Computed values

Calculations on the (11-20) surface of ZnSiN2 (P3m1) (9.1 Å film) with r2SCAN+rVV10 yield an electron affinity χ of 3.85 eV.

Calculations on the (11-20) surface of delafossite PdCoO2 (R-3m) (5.6 Å film) with DFT (PBEsol) yield a work function of 4.82 eV. As measured, PdCoO2 (R-3m) has a work function of 7.8 eV (single crystal, (0001) face, scanning tunnelling microscopy).

Calculations on Ba4SnPb3S8 (#1) with PET-OMat-S (machine-learned potential) yield a K0 of 28 GPa.

Calculations on the point defect Hg_In in InP (substituted fraction x = 1/16) with PBEsol+D3(BJ) (remark: doubtful: it includes the strain energy of another functional's geometry) yield an energy of substitution of 1.27 eV.